First-principles data

1. MnPtNi2 (C2/m): MACE-MPA-0 (machine-learned potential) G_VRH 79.16 GPa, VRH Young's modulus 205.7 GPa, Poisson's ratio (Voigt–Reuss–Hill average) 0.299, longitudinal sound velocity vl (polycrystalline) 4.840 km/s, vt (polycrystal) 2.591 km/s, Debye temperature from elastic wave velocities 367.0 K
2. InBNAs (No. 156): DFT (r2SCAN) G_VRH 69.67 GPa, VRH Young's modulus 175.9 GPa, elastic constant C11 232.8 GPa, elastic constant C12 66.39 GPa, elastic constant C13 47.45 GPa, elastic constant C33 329.1 GPa
3. wurtzite indium antimonide: DFT (PBE) G_VRH 18.71 GPa, VRH Young's modulus 47.92 GPa, elastic constant C11 63.17 GPa, elastic constant C12 25.67 GPa, elastic constant C13 18.86 GPa, elastic constant C33 74.86 GPa; vs expt.: InSb (F-43m): shear modulus = 22.1 GPa (isotropic average of measured elastic constants); InSb (zincblende, F-43m): Young's modulus = 61.9 GPa (isotropic polycrystal average)
4. Mg₂AsI (No. 160): DFT (PBEsol) G_VRH 9.26 GPa, VRH Young's modulus 24.63 GPa, elastic constant C11 56.72 GPa, elastic constant C12 31.64 GPa, elastic constant C13 9.60 GPa
5. AuAg₃Sn₄ (No. 10): PET-OMAD-S (machine-learned potential) G_VRH 17.51 GPa, VRH Young's modulus 48.51 GPa, Poisson's ratio (Voigt–Reuss–Hill average) 0.385, longitudinal sound velocity vl (polycrystalline) 3.195 km/s, vt (polycrystal) 1.381 km/s, Debye temperature from elastic wave velocities 164.5 K
6. CSi3 (R3m): SevenNet-0 (machine-learned potential) G_VRH 44.74 GPa, VRH Young's modulus 117.5 GPa, elastic constant C11 150.6 GPa, elastic constant C12 59.88 GPa, elastic constant C13 84.95 GPa, elastic constant C33 209.4 GPa
7. Ti2NbMoSi4 (Pmm2): PET-OMAD-S (machine-learned potential) G_VRH 68.05 GPa, VRH Young's modulus 179.0 GPa, Poisson's ratio (Voigt–Reuss–Hill average) 0.315, longitudinal sound velocity vl (polycrystalline) 6.694 km/s, vt (polycrystal) 3.479 km/s, Debye temperature from elastic wave velocities 473.7 K
8. CoIr2NiAl4 (I4mm): SevenNet-l3i5 (machine-learned potential) (remark: doubtful: it relaxed to a cell whose proportions differ from the given one's by over 8%) G_VRH 55.99 GPa, VRH Young's modulus 154.1 GPa, elastic constant C11 299.9 GPa, elastic constant C12 139.4 GPa, elastic constant C13 185.5 GPa, elastic constant C33 253.4 GPa
9. Al2NP (P3m1): DFT (PBE) G_VRH 56.24 GPa, VRH Young's modulus 144.4 GPa, elastic constant C11 184.0 GPa, elastic constant C12 65.37 GPa, elastic constant C13 70.94 GPa, elastic constant C33 226.3 GPa
10. cadmium chloride (No. 166): PET-OMAD-S+D3(BJ) (machine-learned potential) G_VRH 12.08 GPa, VRH Young's modulus 31.33 GPa, elastic constant C11 57.29 GPa, elastic constant C12 22.07 GPa, elastic constant C13 14.08 GPa, elastic constant C33 30.80 GPa
11. In₃P₂As (No. 8): MACE-MPA-0 (machine-learned potential) G_VRH 26.34 GPa, VRH Young's modulus 69.13 GPa, Poisson's ratio (Voigt–Reuss–Hill average) 0.312, Vickers hardness HV from an empirical formula 3.977 GPa, longitudinal sound velocity vl (polycrystalline) 4.470 km/s, vt (polycrystal) 2.335 km/s
12. SrBaZr₂O₆ (No. 38): rigid-ion Morse (force field) (remark: doubtful) G_VRH 101.6 GPa, VRH Young's modulus 256.8 GPa, Poisson's ratio (Voigt–Reuss–Hill average) 0.263, longitudinal sound velocity vl (polycrystalline) 7.427 km/s, vt (polycrystal) 4.210 km/s, Debye temperature from elastic wave velocities 570.6 K
13. rock-salt potassium iodide: PBE+D3(BJ) G_VRH 6.51 GPa, VRH Young's modulus 16.75 GPa, elastic constant C11 33.67 GPa, elastic constant C12 2.86 GPa, elastic constant C44 3.33 GPa; vs expt.: shear modulus = 6 GPa, Young's modulus = 14 GPa, C11 = 27.1 GPa (ultrasonic pulse technique), C12 = 4.3 GPa (rocksalt), C44 = 3.7 GPa (295 K)
14. Sr₂TiFeO₆ (No. 123): PET-OMat-S (machine-learned potential) G_VRH 86.48 GPa, VRH Young's modulus 214.7 GPa, elastic constant C11 260.8 GPa, elastic constant C12 61.85 GPa, elastic constant C13 82.49 GPa, elastic constant C33 272.8 GPa
15. SnGeSi₂O₈ (No. 47): rigid-ion Morse (force field) G_VRH 133.6 GPa, VRH Young's modulus 345.3 GPa
16. Ge₃SSeTe (No. 156): DFT (LDA) G_VRH 32.61 GPa, VRH Young's modulus 80.88 GPa, elastic constant C11 121.3 GPa, elastic constant C12 30.02 GPa, elastic constant C13 31.56 GPa
17. Nb₂TiC₃ (No. 164): PET-MAD-S 1.6 (machine-learned potential) G_VRH 163.2 GPa, VRH Young's modulus 399.2 GPa, elastic constant C11 450.8 GPa, elastic constant C12 120.4 GPa, elastic constant C13 152.8 GPa, elastic constant C33 408.0 GPa
18. WMoTe₄ (No. 187): rev-vdW-DF2 G_VRH 32.03 GPa, VRH Young's modulus 75.94 GPa, elastic constant C11 129.6 GPa, elastic constant C12 28.64 GPa, elastic constant C13 11.83 GPa
19. tetragonal tungsten trioxide (No. 129): rev-vdW-DF2 G_VRH 97.27 GPa, VRH Young's modulus 246.0 GPa, elastic constant C11 345.0 GPa, elastic constant C12 198.2 GPa, elastic constant C13 93.86 GPa
20. Zn₄SSeTe₂ (No. 8): PET-MAD-S 1.6 (machine-learned potential) G_VRH 26.64 GPa, VRH Young's modulus 68.87 GPa, Poisson's ratio (Voigt–Reuss–Hill average) 0.292, longitudinal sound velocity vl (polycrystalline) 4.152 km/s, vt (polycrystal) 2.249 km/s, Debye temperature from elastic wave velocities 256.4 K
21. Ca₃Ag₃PSb₂ (No. 174), same cell size and shape as Ca₃Ag₃PAs₂: PET-OMat-S (machine-learned potential) G_VRH 39.20 GPa, VRH Young's modulus 102.0 GPa, elastic constant C11 128.2 GPa, elastic constant C12 50.75 GPa, elastic constant C13 70.80 GPa, elastic constant C33 127.8 GPa
22. cubic perovskite CsCaF3 (Pm-3m): PET-OMat-S (machine-learned potential) G_VRH 27.05 GPa, VRH Young's modulus 68.10 GPa, elastic constant C11 91.89 GPa, elastic constant C12 24.65 GPa, elastic constant C44 23.38 GPa, Poisson's ratio (Voigt–Reuss–Hill average) 0.259; vs expt.: shear modulus = 30.6 GPa (Voigt average of measured elastic constants), C11 = 102 GPa, C12 = 25.3 GPa, C44 = 25.5 GPa
23. MoMn₃Ge₄ (No. 146): MACE-MPA-0 (machine-learned potential) G_VRH 67.30 GPa, VRH Young's modulus 165.9 GPa, elastic constant C11 194.0 GPa, elastic constant C12 67.93 GPa, elastic constant C13 56.11 GPa, elastic constant C33 183.7 GPa
24. Ge₃Si (No. 115): DFT (PBE) G_VRH 50.57 GPa, VRH Young's modulus 121.4 GPa, elastic constant C11 141.9 GPa, elastic constant C12 19.01 GPa, elastic constant C13 42.19 GPa
25. ZrSn₃S₈ (No. 166): PET-OMat-S+D3(BJ) (machine-learned potential) G_VRH 24.21 GPa, VRH Young's modulus 60.87 GPa, elastic constant C11 82.60 GPa, elastic constant C12 25.97 GPa, elastic constant C13 19.58 GPa, elastic constant C33 80.74 GPa
26. zinc-blende SiGe (No. 216): SevenNet-0 (machine-learned potential) G_VRH 31.46 GPa, VRH Young's modulus 83.07 GPa, elastic constant C11 114.2 GPa, elastic constant C12 58.29 GPa, elastic constant C44 34.03 GPa
27. wurtzite aluminum phosphide (No. 186): DFT (LDA) G_VRH 45.30 GPa, VRH Young's modulus 116.3 GPa, elastic constant C11 156.7 GPa, elastic constant C12 63.19 GPa, elastic constant C13 47.27 GPa
28. L12 AuCu3 (Pm-3m): EAM (force field) G_VRH 24.35 GPa, VRH Young's modulus 67.80 GPa, elastic constant C11 116.3 GPa, elastic constant C12 98.70 GPa, elastic constant C44 46.64 GPa, Poisson's ratio (Voigt–Reuss–Hill average) 0.392; vs expt.: C11 = 190.7 GPa (fcc, single crystal, ordered), C12 = 138.3 GPa (single crystal), C44 = 66.3 GPa (single crystal); AuCu3 (fcc, Fm-3m): Young's modulus = 114.74 GPa (polycrystal)
29. CdIn₂SnO₆ (No. 187): MACE-MPA-0 (machine-learned potential) G_VRH 16.80 GPa, VRH Young's modulus 47.52 GPa, elastic constant C11 184.2 GPa, elastic constant C12 175.0 GPa, elastic constant C13 60.33 GPa, elastic constant C33 70.71 GPa
30. spinel CdIn2O4 (Fd-3m), on the lattice of ZnIn2O4: DFT (PBE) G_VRH 34.67 GPa, VRH Young's modulus 98.06 GPa, elastic constant C11 213.8 GPa, elastic constant C12 178.6 GPa, elastic constant C44 54.46 GPa
31. WGeO₄ (No. 65): PET-MAD-S 1.6 (machine-learned potential) G_VRH 142.2 GPa, VRH Young's modulus 361.8 GPa, Poisson's ratio (Voigt–Reuss–Hill average) 0.272, longitudinal sound velocity vl (polycrystalline) 7.228 km/s, vt (polycrystal) 4.043 km/s, Debye temperature from elastic wave velocities 617.9 K
32. calcite-type ScBO3 (R-3c): DFT (PBEsol) G_VRH 80.70 GPa, VRH Young's modulus 209.4 GPa, elastic constant C11 339.3 GPa, elastic constant C12 136.8 GPa, elastic constant C13 113.3 GPa